Calculated properties

Calculations on Th3C2NF (R-3m, #166) with r2SCAN yield a formation energy from the elements of -1.51 eV/atom. With r2SCAN+rVV10, we obtain for RbKI2 (Fm-3m) an atomic volume of 40.0 Å³ per atom. Calculations on Ni2Cu3Al6 intermetallic (P-3m1, #164) with r2SCAN yield a magnetic moment of 0.00 Bohr magnetons per atom. With PBEsol, we obtain for titanium germanide (Ti3Ge) (I-4, #82) a formation energy from the elements of -0.48 eV/atom. Measurements on ZrOS (cubic, P213) find a density of 4.87 g/cm³. With r2SCAN+D4, we obtain for tetragonal zirconium oxysulfide a mass density of 5.63 g/cc and a formation energy with respect to competing phases of 20 meV atom⁻¹. With PBE in a virtual crystal, we obtain for W strained −1% glide a USFE of 2.19 J/m2, a C′ of 166 GPa and a τP of 1.63 GPa. Calculations on ZrRh (Pm-3m) with r2SCAN+rVV10 yield a formation energy from the elements of -0.79 eV/atom. With r2SCAN+rVV10, we obtain for Cs5TeCl4 (I4/m) a magnetic moment of 0.00 Bohr magnetons per atom. With VASP (PBE), we obtain for the NV⁻ center in 3C-SiC with three Sn atoms at back sites under (−0.2, −0.9, −2)% strain a ZFS parameter D of 1580 MHz, an a_iso(¹³C) at C1 of 66.3 MHz and an anisotropic hyperfine constant b of ¹³C at C1 of 20.7 MHz. With r2SCAN, we obtain for the (001) facet of barium tantalum oxide (Ba3Ta2O7) (I4/mmm, #139) an electron work function of 2.47 eV. Calculations on cubic perovskite potassium magnesium hydride with r2SCAN yield a formation energy from the elements of -0.36 eV/atom. With r2SCAN, we obtain for a H interstitial (H(i)) in La3CuAl5 intermetallic (P-62m, #189) a binding energy of an extra hydrogen atom to the host lattice of 0.87 eV, an excess volume of the cell with one added H atom over the pristine cell of -0.8 Å³ and a ΔM_tot of the cell on adding one H atom of 1.48 Bohr magnetons. Calculations on the (10-14) facet of potassium scandium sulfide (KScS2) (R-3m, #166) with PBE yield an ionization energy of 4.69 eV. Calculations on AcAlO3 (Pm-3m) with HSE06 yield a computed minimum direct band gap of 5.59 eV. Calculations on technetium platinum boride (TcPt3B) (P-3m1, #164) (compare: mixture) with BEEF-vdW against the same mixture yield a formation energy from competing phases (BEEF-vdW) of 53 meV atom⁻¹. Calculations on the (010) facet of BaSr2Pd3 intermetallic (Cmcm, #63) with r2SCAN+rVV10 yield an electron work function of 2.21 eV. With r2SCAN, we obtain for lead tin telluride (Pb5Sn4Te10) (P4/m, #83) a magnetic moment of 0.00 Bohr magnetons per atom. Calculations on Y2O2(CO3) (yttrium oxycarbonate) (C2/c, #15) with HSE06 yield a computed electronic band gap of 6.16 eV. Calculations on a H interstitial (H(i)) in primitive tetragonal erbium rhodium boride with r2SCAN (remark: 4f moments left out) yield a binding energy of an extra hydrogen atom to the host lattice of -0.69 eV, an excess volume of the cell with one added H atom over the pristine cell of 3.2 Å³ and a ΔM_tot of the cell on adding one H atom of 0.00 Bohr magnetons. Calculations on Si: silicon with 2 N and 1 H added, in charge state +1, structure 0f6416 with our DFT code (PBEsol) yield a net change in energy since the start of -0.96 eV. As measured, Ag2HgSnS4 (orthorhombic) has a density of 5.774 g/cm³ (calculated from lattice parameters, X-ray). Calculations on silver mercury tin sulfide (Ag2HgSnS4) (Pmn21, #31) with r2SCAN+rVV10 yield a mass density of 5.67 g/cc, a formation energy with respect to competing phases of 17 meV atom⁻¹ and an atomisation energy per atom of 3.15 eV/atom. When PbI2 (R-3m) is measured, the volume is 41.84 Å³/atom (diffraction). With r2SCAN+rVV10, we obtain for PbI2 (P63/mmc) an atomic volume of 41.8 Å³ per atom. Calculations on C15 CaAl2 (Fd-3m) with PBE yield a magnetic moment of 0.00 Bohr magnetons per atom. With r2SCAN, we obtain for Hf6Co7Ga16 intermetallic (Fm-3m, #225) a mass density of 10.19 g/cc, a formation energy with respect to competing phases of 60 meV atom⁻¹, an atomisation energy per atom of 4.39 eV/atom and a DOS(EF) of 0.60 per eV per atom.